{"formula": "Se", "sg": "Pm-3m", "xc": "PBEsol", "volume [Å³ per atom]": 21.6, "lab value": "Se (P21/c): volume 29.81 Å³/atom (299 K, diffraction)"}
{"formula": "K2MgZrSe3S", "sg": "C2/m", "case": "C2/m configuration, 44% heteroatomic pairs", "xc": "SCAN+rVV10", "remark": "doubtful: it includes the strain energy of another functional's geometry", "total-energy difference E − E(ordered Pm) [meV/atom]": 8.214}
{"formula": "C16H28CuN2O2", "sg": "C2/c", "xc": "HSE06+D3(BJ)", "maximum spin magnetic moment on a single atom [Bohr magnetons]": 0.691}
{"formula": "Y12TlSn3", "sg": "P4/mmm", "xc": "SevenNet-0 (machine-learned potential)", "C44 [GPa]": 13.79, "Voigt-Reuss-Hill Poisson ratio ν_VRH": 0.420}